Computed values

crystal  space group  case  observed  method  remark  result
Bi4Ni2O9  P21/c  -  -  r2SCAN+U  -  mass density 9.43 g cm⁻³; decomposition energy ΔEd (compound minus competing phases) 45 meV/atom
cubic Ra2TiSnO6  Fm-3m  start: HSE06, carriers: holes  -  G0W0 from HSE06, with spin-orbit coupling where it matters, at 300 K  -  DOS mass of holes mdh from G0W0 quasiparticle bands 2.17 m0
tetragonal Pt5SiSb  P4/mmm  -  -  r2SCAN  -  net magnetic moment μ 0.0 μB/atom
orthorhombic NaB3C  Pnma  -  -  DD-RSH-CAM  -  offset of the lowest direct gap above the band gap calculated with DD-RSH-CAM 0.25 eV
hexagonal InAl11O17  P6_3/mmc  -  -  r2SCAN, Reuss's bound at 300 K  -  BR (300 K, r2SCAN) 162.7 GPa
cubic Sc3Os4In(411) surface  Im-3m  -  -  r2SCAN  -  E_surf 1.5 J/m^2
CsGaTe2  C2/c  -  -  r2SCAN+rVV10  -  formation energy per atom -0.9 eV per atom
orthorhombic Hf3O3N2  Cmcm  -  -  r2SCAN  -  shear modulus of elasticity 83 GPa; elastic modulus 218 GPa
tetragonal CeBiNTe2  P4/nmm  -  -  r2SCAN  -  net magnetic moment μ 0.0 μB/atom
tetragonal Cs2AlTi2BO8  I-42d  -  -  G0W0 with spin-orbit coupling  -  calculated band gap 6.9 eV
monoclinic HfTeS  C2/m  temperature: 300, bands: hse06  -  Boltzmann transport with scattering in proportion to the density of states (r2SCAN's bands fitted to HSE06's, with spin-orbit coupling)  -  thermopower of the undoped material at 300 K with DOS-proportional scattering 78 μV/K
rhombohedral MgPt2Al4  R-3m  -  -  PBEsol  -  net magnetic moment μ 0.0 μB/atom
orthorhombic Sc3TiB8  Cmmm  -  -  r2SCAN  -  compression modulus 197 GPa
HgPtTe2Cl2  P3121  carriers: electrons  -  HSE06 with spin-orbit coupling where it matters  -  me* 0.31 m0
orthorhombic NaMgBr3(101) surface  Pnma  -  -  r2SCAN  -  E_surf 0.2 J/m^2
hexagonal LiBeP  P6_3mc  -  LiBeP (P4/nmm): volume 13.15 Å³/atom (diffraction)  r2SCAN+rVV10  -  volume 12 A^3/atom
Sc3Zr5Ti  P-62m  -  -  r2SCAN  -  mass density 5.24 g cm⁻³; decomposition energy ΔEd (compound minus competing phases) 39 meV/atom; atomization energy per atom 4.99 eV per atom; electronic density of states at the Fermi level N(EF) 1.00 per eV per atom
trigonal Sr3Ca2YAlSn5O18  P3  -  -  HSE06  -  formation energy per atom -2.4 eV per atom
tetragonal LuScH2O2  P-4m2  -  -  r2SCAN  -  volume 11 A^3/atom
BaSb2O6  P-31m  (10-12) surface  -  r2SCAN  -  E_surf 0.9 J/m^2
ScMg7N2  P-3m1  spin-orbit: if heavy  -  r2SCAN  -  phonon-limited resistivity at 300 K along the most conductive direction (r2SCAN, with any spin-orbit correction) 8.83 μΩ·cm; maximum-to-minimum directional resistivity ratio from r2SCAN with any spin-orbit coupling correction 82.28; ρph(77 K) from Ziman's formula (r2SCAN, with any SOC correction) 1.53 μΩ·cm; (1/ρ)(dρ/dT) of the phonon-limited resistivity at 300 K in r2SCAN with any SOC correction 0.387 % per K; Drude relaxation time at 300 K (r2SCAN, with any spin-orbit correction) 22.1 fs; r²SCAN intraband plasma frequency with spin-orbit coupling correction, if any 4.10 eV
orthorhombic Ba3GeO4  Pmn2_1  -  -  r2SCAN+rVV10  -  volume 20 A^3/atom
tetragonal Re4Al3(107) surface  I4/mmm  -  -  r2SCAN  -  E_surf 2.0 J/m^2
orthorhombic Be3I4Br2  Pna2_1  -  -  HSE06+D3  with a line 81% as strong at 381 cm⁻¹  wavenumber of the most intense infrared band calculated with HSE06 427 cm⁻¹